Calculated properties

DFT (PBEsol) run on hexagonal GeTiO₄ (No. 187) finished: mean atomic volume = 23 A^3/atom
SevenNet-0 (machine-learned potential) run on tetragonal Pb₂ZrSnO₆ (No. 99) finished: mean atomic volume = 15 A^3/atom
PET-OMat-S (machine-learned potential) run on GeBi2Te4 (I-4m2) finished: mean atomic volume = 34 A^3/atom; vs experimental value: GeBi2Te4 (R-3m): volume 29.61 Å³/atom (diffraction)
SevenNet-0 (machine-learned potential) run on orthorhombic KTiOSe (No. 25) (remark: doubtful: it relaxed to a cell whose proportions differ from the given one's by over 8%) finished: mean atomic volume = 24 A^3/atom
PBE+U run on tetragonal RbKNiF₄ (No. 123) finished: mean atomic volume = 16 A^3/atom
r2SCAN+rVV10 run on B2 MgAg (No. 221), under 8 GPa pressure finished: mean atomic volume = 16 A^3/atom; vs experimental value: MgAg (Pm-3m) at ambient pressure: volume 17.64 Å³/atom (diffraction)
MACE-MPA-0 (machine-learned potential) run on rhombohedral ordered In₀.₅Al₀.₅ScO₃ (No. 146) finished: mean atomic volume = 11 A^3/atom
DFT (PBEsol) run on cubic La₃Tl (No. 221), +2.4% (001) biaxial strain finished: mean atomic volume = 31 A^3/atom; vs experimental value: unstrained La3Tl (Pm-3m): volume 32.39 Å³/atom (diffraction)